r2SCAN+D3(BJ) run on CuO₈V₃ in C2/m, #12, (010) biaxial strain, ε∥ = +1%, ε⊥ = 0 finished: density of states N(E) averaged over approximately EF ± 0.4 eV = 0.234 states/eV per atom, spin polarization P close to the Fermi level = 16.42 %, largest atomic spin magnetic moment = 0.780 Bohr magnetons
MS1 run on HgMn6Te7 in I-4m2 finished: largest atomic spin magnetic moment = 4.500 Bohr magnetons
MACE-MPA-0 (machine-learned potential) run on Fe₄IrTi in F4̄3m, #216, under uniaxial strain of +2.4% in the [001] direction, other dimensions fixed finished: strain energy Es = 5.640 meV/atom, uniaxial normal stress (compression negative) = 5.879 GPa
HSE12 run on KScTe₂ in R3̄m, #166 finished: CBM effective mass = 0.56 m_e
LDA (VWN) run on La2GeCl2 in R-3m finished: hole eff. mass (directional harmonic avg.) = 0.811 m_e
DFT-HSE06 run on AuFSrTe in P4/nmm, #129 finished: computed minimum direct band gap = 1.429 eV, hole eff. mass (directional harmonic avg.) = 0.438 m_e
MACE-MPA-0 (machine-learned potential) run on AgCo₃NbTa in R3m, #160 finished: volume = 14.0 Å3/atom
DFT-r2SCAN run on In3Ga4N3As4 in R3m finished: formation energy per atom = -0.07 eV atom⁻¹
DFT-PBEsol run on La₃NOS₂ in C2/m, #12 (remark: doubtful) finished: hole eff. mass (directional harmonic avg.) = 2.733 m_e
rev-vdW-DF2 run on orthorhombic vanadia in Pmmn, #59 (remark: doubtful: it includes the strain energy of another functional's geometry) finished: formation energy per atom = -2.43 eV atom⁻¹; vs expt.: formation enthalpy -370.6 kcal/mol (298.15 K)
PET-OMat-S (machine-learned potential) run on Sn2Pb2HgS5 in Cm finished: volume = 25.6 Å3/atom
MACE-MPA-0 (machine-learned potential) run on La4HfZrO10 in Amm2 finished: volume = 17.9 Å3/atom
DFT-r2SCAN run on Cu₂ScTi in P4/mmm, #123 finished: volume = 15.7 Å3/atom
DFT-r2SCAN run on ordered In₀.₆Ga₀.₄P₀.₄As₀.₆ in Cm, #8 finished: computed energy gap = 0.64 eV
GLLB-SC run on CCdFKO₃ in P6̄m2, #187, external pressure of 1.5 GPa finished: computed minimum direct band gap = 4.593 eV; vs expt.: CCdFKO3 (P-6m2) at ambient pressure: optical gap 5.11 eV (powder, diffuse reflectance)
DFT-r2SCAN run on ordered Si₀.₅Ge₀.₅ in Cm, #8, in the unit cell of SiSn finished: mean nearest-neighbour (NN) spacing = 2.543 Å, Ge-site bond length averaged over the 4 nearest neighbours = 2.625 Å
rev-vdW-DF2 run on Bi₂Sb₄SeTe₈ in Cm, #8, (001) biaxial strain, ε∥ = +3.6%, ε⊥ = 0 finished: strain energy Es = 21.89 meV/atom, half-trace of the in-plane stress tensor (compression negative) = 2.734 GPa
DFT-PBEsol run on Hg₂S₇Zn₅ in I4̄m2, #119 finished: formation energy per atom = -0.64 eV atom⁻¹
GW (G0W0@r2SCAN) run on LaOSi in R3̄m, #166 finished: onset energy of strong light absorption (abs. coeff. 10/μm) = 1.957 eV, power reflection coefficient at 589 nm = 31.90 %, real refractive index (589 nm) = 3.501, k (589 nm) = 0.550, real refractive index (193 nm) = 1.861, k (193 nm) = 1.580
EAM (force field) run on Fe7Ni in Cmmm, +1.2% biaxial strain in the (001) plane finished: strain energy Es = 3.697 meV/atom, half-trace of the in-plane stress tensor (compression negative) = 4.249 GPa
DFT (LDA) run on AgAu₂Ca₃Tl₃ in P6̄2m, #189 (remark: doubtful) finished: density of states N(E) averaged over approximately EF ± 0.2 eV = 0.559 states/eV per atom
DFT-HSE06 run on Cd₂HgS₂Se in R3m, #160, in the unit cell of HgZn₂S₂Se finished: mean nearest-neighbour (NN) spacing = 2.440 Å, Cd-site bond length averaged over the 4 nearest neighbours = 2.442 Å
DFT-r2SCAN run on β-cristobalite-type germanium oxide in I4̄2d, #122 finished: elastic modulus C33 = 53.01 GPa, elastic modulus C44 = 19.15 GPa, νH = 0.225, isotropic aggregate VP = 3.841 km s⁻¹, polycrystalline shear wave velocity = 2.289 km s⁻¹, θD from the mean sound velocity = 299.2 K; vs expt.: GeO2 (amorphous): Poisson's ratio 0.192; GeO2 (rutile, P42/mnm): longitudinal speed of sound 8.56 km/s (293 K, Hill average of single-crystal elastic constants, ultrasonic pulse), transverse speed of sound 4.9 km/s (298 K); GeO2 (tetragonal, P42/mnm): Debye temperature 870 K
PET-MAD-S 1.6 (machine-learned potential) run on Sn5S2SeTe2 in I4mm finished: formation energy per atom = -0.32 eV atom⁻¹
DFT-PBEsol run on AlCo in Pnma, #62 finished: volume = 11.7 Å3/atom
PET-MAD-S 1.6+D3(BJ) (machine-learned potential) run on C22F14 in P21/c, -2% biaxial strain in the (010) plane finished: volume = 10.8 Å3/atom; vs expt.: unstrained C22F14 (P21/c): volume 11.07 Å³/atom (173 K, diffraction)
DFT-HSE06 run on Au₅Si₃ in P4/mmm, #123 finished: volume = 16.9 Å3/atom
MN15 run on LN (LiNbO₃) in R3m, #160 finished: computed energy gap = 6.00 eV; vs expt.: LiNbO3 (R3c): band gap 4.0 eV (approximate)
DFT-r2SCAN run on Al₄As₅In₂Sb in P3m1, #156 finished: volume = 25.7 Å3/atom
PET-OMAD-S (machine-learned potential) run on Nb₂Ru₅ in R3̄m, #166 finished: volume = 14.5 Å3/atom
DFT-PBEsol run on AsPbPd₅ in P4/mmm, #123, biaxial ε∥ = -2.4%, (001) plane finished: power reflection coefficient at 589 nm = 64.01 %, real refractive index (589 nm) = 3.138, k (589 nm) = 4.214, real refractive index (193 nm) = 1.500, k (193 nm) = 1.782
rVV10 run on C₇H₈N₄S in P2₁, #4, external pressure of 2 GPa finished: hole eff. mass (directional harmonic avg.) = 2.368 m_e